crystal & symmetry & case & theory & volume [Å³ per atom] & experiment \\
\hline
tetragonal aluminum orthotantalate & P4̄m2 & at 4.5 GPa & PET-OMat-S (machine-learned potential) & 10 & AlTaO4 (C2/m) at ambient pressure: volume 11.73 Å³/atom (diffraction) \\